orthorhombic Al6AsP2Sb3 [Pmm2], neutral vacant Al site (site 1 of 6), supercell of 24 atoms by DFT-PBE => calculated maximum gap around the Fermi energy 0.720 eV, calculated energy gap between occupied and unoccupied states 0.000 eV
monoclinic BiSb3Sn2Te8 [Cm] by rev-vdW-DF2 => average interlayer distance d 13.84 Å
Ti3MoN2 [Imm2], (010) surface, 8.3 Å film by DFT-r2SCAN => E_surf 2.0 J/m^2
rhombohedral Al2O3 (aluminum oxide) [R-3], (11-20) face, thickness t = 7.2 Å by r2SCAN+D4 => electron affinity χ 3.3 eV [observed: Al2O3 (amorphous): electron affinity 3 eV]
hexagonal In2GaAlO6 (indium gallium aluminum oxide) [P-6m2], F-on-O substitution (next to 3 Al), 16.7% F substitution by DFT-PBEsol => calculated maximum gap around the Fermi energy 0.952 eV, calculated energy gap between occupied and unoccupied states 0.000 eV
SiGe [P3m1], Bi substituting for Ge, 1 in 18 by PET-MAD-S 1.6 (machine-learned potential) => substitution energy E_sub 1.5 eV
orthorhombic TaWN2 (tantalum tungsten nitride) [Pmm2], neutral interstitial H, supercell of 32 atoms by DFT-r2SCAN => greatest distance moved by any host atom 0.106 Å
SiC [I4/mmm], N substituting for C, under +2% of biaxial strain in the (001) plane, 1 in 16 by DFT (LDA) (remark: doubtful) => DOS within ~0.4 eV of EF 0.076 states/eV per atom
rhombohedral La2WO6 (lanthanum tungsten oxide) [R-3], (11-20) face, thickness t = 9.6 Å by DFT-PBE => E_surf 0.6 J/m^2
cubic SSnTe [F-43m] by PET-MAD-S 1.6 (machine-learned potential) => V/N 29 Å3/atom
rhombohedral C2SiTi (11-20) surface [R3m], thickness t = 9.5 Å by SevenNet-l3i5 (machine-learned potential) => E_surf 1.6 J/m^2
orthorhombic AgF2, nanosheet, 1L nanosheet by PBE+D3(BJ) => ⟨dNN⟩ 2.101 Å, distance between the outermost atomic planes 1.836 Å, length of lattice vector a 3.950 Å, lattice parameter b 5.981 Å
LiInTe2 [P3m1], (11-20) surface, 6.9 Å film by PET-OMat-S+D3(BJ) (machine-learned potential) => E_surf 0.4 J/m^2
trigonal CGeSi4 (11-20) surface [P3m1], thickness t = 3.6 Å by MS2 (remark: doubtful: it includes the strain energy of another functional's geometry) => E_surf 0.8 J/m^2
tetragonal Na2HgO2 (sodium mercury oxide) [I4/mmm] by DFT-PBE => length of lattice vector a 3.468 Å, cell length c 13.51 Å [observed: a = 3.42, c = 13.32 Å (diffraction)]
B20 CoSi, Zn-on-Co substitution, 1/16 substitution by DFT-PBE => length of lattice vector a 4.456 Å, mean dopant-site bond length (CN = 13) 2.591 Å, relative variation of the volume per atom 1.793 %
orthorhombic Bi2BrIO2 [Pmn21] by DFT (LDA) (remark: doubtful) => reciprocal of the direction-averaged inverse hole effective mass 1.303 m0
zinc-blende AlAs (110) surface, thickness t = 10.1 Å by SCAN (remark: doubtful: it includes the strain energy of another functional's geometry) => E_surf 0.9 J/m^2
Sn2GeSiO8 [Cmmm], Bi substituting for Sn, 1 in 4 by revTPSS (remark: doubtful) => net spin magnetic moment per cell 0.040 Bohr magnetons, maximum site-projected spin moment 0.007 Bohr magnetons
monoclinic CoCrSi2 (cobalt chromium silicide) [P21], (001) face, thickness t = 9.1 Å by DFT-PBE => ⟨dNN⟩ 2.328 Å, film thickness t from the outermost nuclear positions 7.952 Å, shortest interatomic distance 2.260 Å
rock-salt OZn (110) surface, thickness t = 9.1 Å by PBE+D3(BJ) (remark: doubtful: it includes the strain energy of another functional's geometry) => E_surf 1.8 J/m^2
WMoSe3Te [P3m1] by DFT (LDA) => calculated maximum gap around the Fermi energy 0.599 eV, calculated energy gap between occupied and unoccupied states 0.599 eV
β-Si3N4 [P63/m], Al substituting for Si, 1 in 12 by PW91 => calculated maximum gap around the Fermi energy 4.205 eV, calculated energy gap between occupied and unoccupied states 0.000 eV [observed: undoped Si3N4 (amorphous): band gap 5.0 eV (298 K)]
rhombohedral ordered Mg0.5Zn0.5O [R-3m], neutral vacant Zn site, supercell of 52 atoms by DFT (LDA) => maximum site-projected spin moment 0.111 Bohr magnetons